Computed values

Q: What does r2SCAN meta-GGA give for P substituting for C (3-fold site) in Y2Cr2C3 (C2/m) (1 in 12)?
A: The ΔE_sub is -0.7 eV.

Q: What does TASK give for the Ca2FP (0 1 0) surface (Pmmn, #59) (4.2-Å-thick slab)?
A: The IP is 1.9 eV.

Q: What does HSE06 hybrid DFT give for Al2As6BGa3 (P1, #1)?
A: The calculated largest gap near E_F is 1.027 eV and the calculated electronic gap between occupied and empty levels is 1.027 eV.

Q: What does r2SCAN meta-GGA give for the (010) surface of Ta3NbV (C2/m) (4.5 Å film)?
A: The work function φ is 4.5 eV.

Q: What does evGW0@PBEsol give for GeOs (P2_13, #198)?
A: The median photon energy of the optical transitions is 3.253 eV.

Task: estimate the WC result for the (11-20) surface of Y3Sc2 (R-3m) (5.1 Å film) (remark: doubtful: it includes the strain energy of another functional's geometry).
Answer: surface energy γ 1.3 J m⁻²

Q: What does BLYP give for C2PtTi3 (P6_3/mmc, #194)?
A: The near-Fermi-level density of states (DOS, window half-width ≈ 0.4 eV) is 0.583 states/eV per atom.

Q: What does r2SCAN meta-GGA give for a neutral Se vacancy (next to 1 Ta and 2 W) in a sheet of TaWS2Se2 (36-atom cell, from the pure elements)?
A: The ΔE_f is 2.6 eV.

Q: What does r2SCAN meta-GGA give for In5Al (Fmmm)?
A: The near-Fermi-level density of states (DOS, window half-width ≈ 0.4 eV) is 0.416 states/eV per atom.

Task: estimate the HSE06 hybrid DFT result for CuIn2LiSe4 (I-42m, #121).
Answer: calculated largest gap near E_F 1.334 eV and calculated electronic gap between occupied and empty levels 1.334 eV
When CuIn2LiSe4 (alloy, I-42d) is measured, the band gap is 1.5 eV.

Task: estimate the HSE06 hybrid DFT result for Hg substituting for Zn in ZnSnAsSb (Cc) (1 in 8).
Answer: calculated largest gap near E_F 0.299 eV and calculated electronic gap between occupied and empty levels 0.299 eV

Q: What does HSE06+D3(BJ) give for Hg substituting for Ga in Pt3GaO8 (R-3m) (1 in 4)?
A: The ΔE_sub is 5.3 eV.